When TiMo (Cmme) is calculated with optPBE-vdW, the DOS within ~0.2 eV of EF is 1.432 states/eV per atom and the Fermi velocity averaged over the Fermi surface is 2.886 10⁵ m/s. When Y3PtZn2 (P4/mmm) is calculated with DFT-LDA, the DOS within ~0.2 eV of EF is 0.684 states/eV per atom. When BaCrF6 (R-3m) (-0.5% biaxial strain in the (0001) plane) is calculated with r²SCAN, the cell volume per atom is 14 A^3/atom. As measured, unstrained BaCrF6 (R-3m) has a volume of 13.83 Å³/atom (diffraction). When Ag2In2Se3S (Pm) (under uniaxial strain of +2% in the [010] direction) is calculated with r²SCAN, the longest S bond length in the first coordination shell is 2.508 Å and the average Poisson strain is -0.819 %. We ran MACE-MPA-0 (machine-learned potential) on Ca2HgGe (Fm-3m) (remark: without LO-TO splitting) and found that its highest phonon wavenumber at q = 0 (without LO–TO splitting) is 163 cm⁻¹. We ran HSE on Co3NiSi8 (Pm-3m) and found that its DOS within ~0.4 eV of EF is 0.250 states/eV per atom. We ran PET-MAD-S 1.6 (machine-learned potential) on wurtzite-kesterite Ag2ZnSnS4 (biaxially strained by +0.75% in the (001) plane) and found that its lowest zone-center optical phonon frequency (negative if imaginary) is 29.24 cm⁻¹. When RbInC2O6 (R-3) is calculated with r²SCAN+D3(BJ) (remark: doubtful), the electron effective mass m* is 0.86 m_0. When SmNi2P2 (Fmmm) (biaxially strained by +3% in the (001) plane) is calculated with SevenNet-l3i5 (machine-learned potential), the cell volume per atom is 15 A^3/atom. We ran GGA-PBEsol on ZnCdSe2 (P-4m2) and found that its cell volume per atom is 25 A^3/atom. When MgCd2S3 (P3m1) is calculated with optB88-vdW, the calculated E_gap is 1.4 eV. We ran PET-MAD-S 1.6 (machine-learned potential) on NiCuIn4 (P4/mmm) and found that its lowest zone-center optical phonon frequency (negative if imaginary) is 65.63 cm⁻¹. When Ba2Ca2SiGeO8 (Pm) is calculated with DFT-LDA, the calculated minimum vertical band gap is 3.973 eV. We ran MACE-MPA-0 (machine-learned potential) on ZrCo2Sb2 (I4/mmm) (remark: doubtful: it relaxed to a cell whose proportions differ from the given one's by over 8%; without LO-TO splitting) and found that its highest phonon wavenumber at q = 0 (without LO–TO splitting) is 242 cm⁻¹. We ran DFT-LDA on Sn6Si3Ge (R3m) (at p = 1.5 GPa) and found that its calculated E_gap is 0.0 eV. We ran SCAN on Cs2AgInCl6 double perovskite (Fm-3m) and found that its calculated minimum vertical band gap is 1.345 eV. When LaAuGe2 (R-3m) is calculated with DFT-LDA, the cell volume per atom is 21 A^3/atom. We ran GFN1-xTB (tight binding) on Ga4NP3 (Pmm2) and found that its lowest zone-center optical phonon frequency (negative if imaginary) is 80.76 cm⁻¹. We ran GGA-PBEsol on 2H-SiC (P63mc) (+2.4% shear strain between [11-20] and [1-100]) and found that its energy difference ΔE with respect to the unstrained lattice is 3.653 meV per atom and its shearing stress (τ) is 4.717 GPa. When BAl3P3As (Pmm2) is calculated with r²SCAN0, the calculated minimum vertical band gap is 2.431 eV. We ran r²SCAN on Co2Ni2GeSi (P4mm) and found that its heat of formation is -0.2 eV atom⁻¹. We ran r²SCAN on TiTaWPt (F-43m) and found that its cell volume per atom is 16 A^3/atom. We ran optB86b-vdW on ScCuZn2 (Fm-3m) and found that its DOS within ~0.2 eV of EF is 0.388 states/eV per atom and its Fermi velocity averaged over the Fermi surface is 5.487 10⁵ m/s. We ran MACE-MPA-0 (machine-learned potential) on MgYSn2 (P4/mmm) and found that its G_Hill is 25.24 GPa, its Hill-averaged Young's modulus is 65.65 GPa, its stiffness matrix element C11 is 70.87 GPa, its stiffness matrix element C12 is 44.27 GPa, its stiffness matrix element C13 is 40.35 GPa and its stiffness matrix element C33 is 108.4 GPa.